Computed values

Crystal & Symmetry & Case & Method & Remark & Result & measured \\
\hline
Sc$_{8}$C$_{3}$O & No. 166 & In-on-Sc substitution (next to 3 C), substituted fraction x = 1/16 & PET-OMAD-S (machine-learned potential) & - & ΔE$_{sub}$ 1.2 eV & - \\
Al$_{2}$SiTe & No. 122 & (110)-oriented surface, 6.3-Å-thick slab & HSE06 hybrid DFT & - & surface energy per unit area 0.7 J/m² & - \\
YRhGe & No. 62 & (110)-oriented surface, 9.1-Å-thick slab & HISS & - & work function Φ 3.6 eV & - \\
NbV$_{6}$Mo$_{2}$ & No. 12 & (001)-oriented surface, 8.7-Å-thick slab & rev-vdW-DF2 & - & work function Φ 3.9 eV & - \\
HgGaAlS$_{3}$Se & No. 1 & neutral H interstitial defect, pure-element reservoirs, 35-atom supercell & r2SCAN meta-GGA & - & energy of formation 1.5 eV & - \\
Mg$_{3}$Pb$_{3}$P$_{2}$TeO$_{14}$ & No. 150 & N-on-O substitution (site 3 of 3), substituted fraction x = 1/28 & DFT (PBEsol) & - & ΔE$_{sub}$ 4.9 eV & - \\
CuGeNO & No. 26 & (110)-oriented surface, 8.4-Å-thick slab & r²SCAN+D3(BJ) & - & work function Φ 5.5 eV & - \\
La3In2Ga2 & C2/m & (010) surface, 4.1 Å film & r2SCAN meta-GGA & - & mean nearest-neighbor separation 2.829 angstrom; z$_{max}$ − z$_{min}$ of the slab's atomic positions 2.562 angstrom; shortest interatomic distance d$_{min}$ 2.505 angstrom & - \\
ScRh$_{6}$P$_{4}$ & No. 174 & Ag-on-Rh substitution (11-fold site), substituted fraction x = 1/18 & optB88-vdW & - & electronic DOS in a window of about ±0.4 eV centered on the Fermi energy 0.449 states/eV per atom & - \\
CoSb2-type RhP$_{2}$ & - & (100)-oriented surface, 5.3-Å-thick slab & HISS & doubtful & work function Φ 5.2 eV & - \\
PbSn$_{2}$Te$_{3}$ & No. 71 & neutral Pb antisite on the Sn site, periodic cell with 30 atoms & r2SCAN meta-GGA & - & average nearest-neighbor outward relaxation at the defect site 0.052 angstrom & - \\
Cr$_{3}$C$_{2}$ & No. 167 & - & DFT (PBEsol) & - & formation energy from the elements -0.1 eV per atom & Cr3C2 (Pnma): formation enthalpy = -81.1 kJ/mol (298 K, adiabatic oxygen combustion calorimetry) \\